First-principles data

ZnSiN2 (space group P3m1) (+2% uniaxial strain along [0001], other dimensions held) was studied in DFT (PBE), where its m_e* equals 0.19 m_e.

layered alpha-lithium metaaluminate (+1.2% (0001) biaxial strain) was studied in HSE06@PBE, where its calculated band gap equals 8.0 eV.

Experiment gives Fe3Si (DO3, Fm-3m) a saturation moment per atom of 1.2 μB (extrapolated to 0 K). triiron silicide (space group Pm-3m, cubic) was studied in r2SCAN meta-GGA, where its net magnetic moment μ equals 1.8 Bohr magnetons per atom.

Bi6Te5Se (space group P3m1, trigonal) was studied in PET-OMAD-S+D3(BJ) (machine-learned potential), where its compression modulus equals 44 GPa.

Cs2YAsSe (space group P-6m2, hexagonal) (+1% (0001) biaxial strain) was studied in DFT-LDA, where its energy difference ΔE with respect to the unstrained lattice equals 1.849 meV/atom and its average in-plane stress (tensile positive) equals 0.798 GPa.

MgBi2TiO6 (space group R-3, rhombohedral) (+3% biaxial strain in (0001), no Poisson relaxation) was studied in DFT (PBEsol), where its mean nearest-neighbour (NN) spacing equals 2.080 Å, its minimum first-shell distance around Ti equals 1.985 Å and its distance from titanium to the furthest atom in its first coordination sphere equals 1.985 Å.

YSc2InN4 (space group P1, triclinic) was studied in DFT (PBEsol), where its E_form equals -1.4 eV/atom.

Within DFT (PBEsol), a sheet of calcium dichloride (uniaxially strained in-plane by +3%, normal to a shortest lattice vector, remaining dimensions unchanged) is found to have a CBM depth below vacuum of 2.4 eV.

InSc2N3 (space group P-3m1, trigonal) was studied in r2SCAN meta-GGA, where its average volume per atom equals 12 Å3/atom.

Within GFN1-xTB (tight binding), zincblende Si0.5Ge0.5 (space group F-43m, cubic) is found to have a calculated minimum direct band gap of 1.858 eV.

A sheet of InGaSTe2 was studied in HSEsol, where its calculated band gap equals 0.0 eV.

ordered AlP0.75Sb0.25 (space group Amm2, orthorhombic) was studied in DFT (PBE), where its v_t (polycrystal) equals 3.741 km/s and its elastic Debye temperature θ_D equals 435.4 K.

Within DFT (PBE), Ge2SiN4 (space group P21/m) (-1.6% biaxial strain in the (010) plane) is found to have an a-axis lattice constant of 7.842 Å, a lattice parameter b of 3.081 Å, a unit-cell parameter c of 7.871 Å, a density of 4.604 g/cm³, a mean nearest-neighbour (NN) spacing of 1.782 Å and a minimum first-shell distance around Ge of 1.837 Å.

Within DFT (PBEsol), ordered Si0.5Ge0.25Sn0.25 (space group P-4m2, tetragonal) (+2% biaxial strain in (001), no Poisson relaxation) is found to have a wavenumber of the lowest-lying optical phonon at the Brillouin zone centre (negative if imaginary) of 75.82 cm-1.

Within DFT (PBE), KCrSe2 (space group R-3m, rhombohedral) (+1% (0001) biaxial strain) is found to have a (0001) out-of-plane strain of -0.671 %.

Measurements on unstrained CdF2 (cubic fluorite, Fm-3m) find a band gap of 8.0 eV. Within GW (G0W0 from PBE), fluorite cadmium(II) fluoride (+2% (111) biaxial strain) is found to have a calculated band gap of 5.3 eV.

EuIn2Si2 (space group P4mm, tetragonal) (+2.4% strain applied along the [001] axis) was studied in PW91, where its calculated band gap equals 0.0 eV.

SrCaTi2O6 (space group Fm-3m, cubic) was studied in SevenNet-l3i5 (machine-learned potential), where its E_form equals -3.1 eV/atom.

Within PET-OMat-S (machine-learned potential), ordered Ga0.75Al0.25N (space group P-43m, cubic) (+1% (110) biaxial strain) is found to have an average volume per atom of 12 Å3/atom.

When LiTaO3 (R3c) is measured, the volume is 10.57 Å³/atom (293 K, diffraction). Within DFT (PBE), lithium metatantalate (space group Pnma, orthorhombic) is found to have an average volume per atom of 11 Å3/atom.

TaOSe (space group Pmn2_1, orthorhombic) was studied in DFT (PBEsol), where its mean density of states in a window of roughly ±0.2 eV centred on E_F equals 0.570 states/eV per atom.

SrGdCu10 (space group P6/mmm, hexagonal) was studied in SevenNet-0 (machine-learned potential), where its average volume per atom equals 16 Å3/atom.

Within PBE+D3, ordered Ga0.8Al0.2As (space group Imm2, orthorhombic) is found to have a harmonic average of the effective mass of holes over crystal directions of 0.097 m_e.

bromine(III) fluoride (space group Cmc2_1, orthorhombic) (+1% strain applied along the [001] axis) was studied in rev-vdW-DF2, where its harmonic average of the effective mass of holes over crystal directions equals 1.839 m_e, its energy difference ΔE with respect to the unstrained lattice equals 0.180 meV/atom and its applied uniaxial stress (σ > 0 for tension) equals 0.245 GPa.